According to DFT (PBE), Gd6InSn (space group Fm-3m) has a largest atomic magnetic moment of 7.40 μB, a magnetization of 2.29 T, a magnitude of the spin polarisation P at the Fermi energy of 10 % and an energy advantage of parallel spin alignment over the best alternative arrangement of 15 meV per magnetic atom.
According to r2SCAN+rVV10, PbSn2F6 (space group P-1) has a cell volume per atom of 17.1 Å3/atom.
At the r2SCAN+rVV10 level, Rb2MgO2 (space group Ibam) shows a total magnetic moment per atom of 0.00 μB per atom.
According to hybrid DFT (HSE06), Na2AgBr3 (space group P-3m1) has a calculated minimum direct energy gap of 3.18 eV.
According to r2SCAN+U, Sr2NdFeO5 (space group Ima2) has a formation energy per atom of -2.89 eV/atom.
According to DFT (r2SCAN), K2NaAg3(CN)6 (space group P-31m) has a total magnetic moment per atom of 0.00 μB per atom.
At the G0W0 with the Bethe-Salpeter equation (from r2SCAN) level, LaI3 (space group Cmcm) shows a lowest direct exciton energy (G0W0+BSE) of 3.57 eV and a calculated exciton binding energy Eb accounted for in the optical band gap of 0.38 eV.
According to r2SCAN+rVV10, Na2BiSb (space group P212121) has a bulk modulus B0 of 20 GPa.
At the G0W0 with the Bethe-Salpeter equation (from r2SCAN) level, Ca2Ti3O8 (space group C2/m) shows a lowest direct exciton energy (G0W0+BSE) of 4.19 eV and a calculated exciton binding energy Eb accounted for in the optical band gap of 0.88 eV.
According to DFT (r2SCAN), Sr2MnSnO6 (space group R-3) has a total magnetic moment per atom of 0.00 μB per atom.
At the DFT (PBE) level, Ca3Sc7Ge4Si4 (space group P1) shows a cell volume per atom of 21.0 Å3/atom.
According to r2SCAN+rVV10, Mn2CrGe2N5 (space group P21) has a ρ of 5.44 g/cc, a decomposition energy ΔEd (compound minus competing phases) of 124 meV atom⁻¹ and a cohesive energy (E_coh) of 4.71 eV/atom.
At the DFT (r2SCAN) level, Lu2Se3 (space group Cmcm) shows a formation energy per atom of -2.02 eV/atom.
According to DFT (r2SCAN), SrAgSb (space group P63/mmc) (treated as non-magnetic) has a ρ of 6.14 g/cc and a cohesive energy (E_coh) of 3.28 eV/atom.
At the r2SCAN+rVV10 level, MgCd2MnTe4 (space group Pnma) shows a formation energy per atom of -0.62 eV/atom.
At the hybrid DFT (HSE06) level, BaY2NiO5 (space group Immm) shows a calculated minimum direct energy gap of 3.85 eV. As measured, BaY2NiO5 (Immm) has a band gap of 2.3 eV (photoemission and inverse photoemission).